Calculated properties

formula	space group	theory	V/N [Å3/atom]	measured
rubidium tetrafluoroaluminate (RbAlF₄)	P4/mbm, tetragonal	r2SCAN meta-GGA	13.7	volume 13.75 Å³/atom (diffraction)
ScAg₅F₈	C2, monoclinic	r2SCAN meta-GGA	14.6	-
Na2Cu2Si4O11·2H2O	P-1	r2SCAN meta-GGA	10.8	volume 10.85 Å³/atom (293 K, diffraction)
Bi₂TbO₄Br	P4/mmm, tetragonal	r2SCAN meta-GGA	17.5	volume 17.27 Å³/atom (diffraction)
IrScSr₃O₆	R-3c, rhombohedral	r2SCAN meta-GGA	13.7	-
Li₄O₃H₃Br	P2₁/m, monoclinic	r2SCAN meta-GGA	11.9	volume 12.19 Å³/atom (diffraction)
Ba3ZnPtO6	R-3c	r2SCAN meta-GGA	15.4	-
ordered GeTe₀.₇₅S₀.₂₅	P2/c, monoclinic	r2SCAN+rVV10	25.7	-